Formula  Symmetry  Case  experimental value  Functional  Result
AlGaIn2O6  P-6m2  point defect Al_{In}[0], cell size N_atoms = 30  -  HSE06@PBE  theoretical maximum gap around the Fermi energy 3.372 eV; theoretical occupied-unoccupied gap 3.372 eV
TiSiC2  R3m  -  -  HSE06  theoretical maximum gap around the Fermi energy 2.217 eV; theoretical occupied-unoccupied gap 2.217 eV
Cs4Cl3Br  Pmmm  I substituting for Br, 1 in 4  -  PBE0@PBE  theoretical maximum gap around the Fermi energy 6.335 eV; theoretical occupied-unoccupied gap 6.335 eV
Al3LuO6  R3  -  -  r2SCAN  theoretical maximum gap around the Fermi energy 5.880 eV; theoretical occupied-unoccupied gap 5.880 eV
LuH3O3  P6_3  point defect La_{Lu}, 1 out of 4  -  PBEsol  theoretical maximum gap around the Fermi energy 3.723 eV; theoretical occupied-unoccupied gap 3.723 eV
Ga2YN3  P3m1  -  -  HSE06  theoretical maximum gap around the Fermi energy 2.386 eV; theoretical occupied-unoccupied gap 2.386 eV
β-Si3N4  P63/m  C substituting for N (site 1 of 2), 1 in 16  undoped Si3N4 (amorphous): band gap 5.0 eV (stoichiometric)  HSE06@PBE  theoretical maximum gap around the Fermi energy 2.427 eV; theoretical occupied-unoccupied gap 1.716 eV; net spin magnetic moment per cell 1 μ_B; largest local spin magnetic moment μ_spin 0.228 μ_B
SnZrBa2O6  I4/m  point defect Zr_{Ba}[0], cell size N_atoms = 30  undoped BaZr0.5Sn0.5O3 (alloy, Pm-3m): band gap 4.2 eV (UV-vis diffuse reflectance at room temperature)  PBEsol  theoretical maximum gap around the Fermi energy 1.645 eV; theoretical occupied-unoccupied gap 1.645 eV